Calculated properties

Within DFT-PBEsol, Sc2PdSi2 [C2/m] is found to have a Voigt–Reuss–Hill shear modulus of 65.62 GPa, a Young's modulus E in the Hill approximation of 167.5 GPa, a polycrystalline Poisson's ratio ν (Hill average) of 0.276, a longitudinal sound velocity v_l (polycrystalline) of 6.538 km/s, a polycrystalline transverse sound velocity of 3.635 km/s and a Debye temperature (elastic) of 469.8 K. Within PET-OMat-S (machine-learned potential), Ba2SrI6 [P-62m, no. 189] (+0.8% uniaxial deformation along [11-20]) is found to have an average volume per atom of 41.8 A^3/atom. Within r2SCAN+D3(BJ), Bi3InS6 [R3m, no. 160] (at a pressure of 1 GPa) is found to have an average volume per atom of 24.4 A^3/atom. CoGeF4 [C2/c] was studied in DFT-r2SCAN, where its net spin moment equals 0.50 μ_B/atom. BAl4As4Sb [I-4m2, no. 119] was studied in DFT-r2SCAN, where its mass per unit volume equals 4.043 g cm⁻³, its mean NN distance equals 2.404 Å, its unit cell dimension a equals 3.942 Å, its lattice parameter c equals 28.55 Å and its average distance from the B site to its 4 nearest neighbors equals 2.267 Å. Lu2CN2O2 [P-3m1, no. 164] was studied in MACE-MPA-0 (machine-learned potential), where its Voigt–Reuss–Hill shear modulus equals 50.23 GPa, its Young's modulus E in the Hill approximation equals 135.6 GPa, its C11 equals 206.6 GPa, its C12 equals 118.1 GPa, its C13 equals 95.06 GPa and its C33 equals 348.2 GPa. C8H8OS2 [P-1, no. 2] (under biaxial strain of +1.5% in the (001) plane, other dimensions fixed) was studied in rVV10 (remark: doubtful), where its direction-averaged hole mass m_h (harmonic mean) equals 5.411 mₑ. CoNi5Si3 [I-4m2] was studied in rev-vdW-DF2 (remark: doubtful: it includes the strain energy of another functional's geometry), where its formation enthalpy equals -0.38 eV/atom. Within DFT-r2SCAN, TaV2Si6 [C222, no. 21] is found to have a density of states within about 0.2 eV of the Fermi energy of 0.444 states/eV per atom. Within rev-vdW-DF2, ordered In0.5Ga0.5Te [P3m1, no. 156] is found to have a C44 of 10.27 GPa and a polycrystalline Poisson's ratio ν (Hill average) of 0.246. Cr2Co3Ir3 [Fmmm, no. 69] (+2.25% uniaxial deformation along [100]) was studied in SevenNet-l3i5 (machine-learned potential), where its average volume per atom equals 12.4 A^3/atom. Within optB88-vdW, HfTiAg10 [I4/mmm] is found to have a density of states within about 0.4 eV of the Fermi energy of 0.578 states/eV per atom. As measured, ZrO2 (P21/c) has a volume of 11.88 Å³/atom (diffraction). Within vdW-DF2, monoclinic ZrO2 is found to have an average volume per atom of 12.7 A^3/atom. Within MACE-MPA-0 (machine-learned potential), Fe5PdNi6 [Cmmm, no. 65] is found to have an average volume per atom of 11.8 A^3/atom. Measurements on PbO2 (Pbcn) find a = 4.947, b = 5.951, c = 5.497 Å (diffraction, on the paper's own axes). Measurements on PbO2 (α (columbite), Pbcn) at ambient pressure find a density of 9.8 g/cm³ (X-ray). Within DFT-r2SCAN, scrutinyite (PbO2) (at a pressure of 6 GPa) is found to have a unit cell dimension a of 5.060 Å, a unit-cell parameter b of 5.777 Å, a lattice parameter c of 5.385 Å, a mass per unit volume of 10.09 g cm⁻³, a mean NN distance of 2.110 Å and a shortest O–neighbor distance in the first coordination shell of 2.110 Å. RbTiBr3 [P6_3/mmc, no. 194] was studied in DFT-PBEsol, where its net spin moment equals 0.28 μ_B/atom.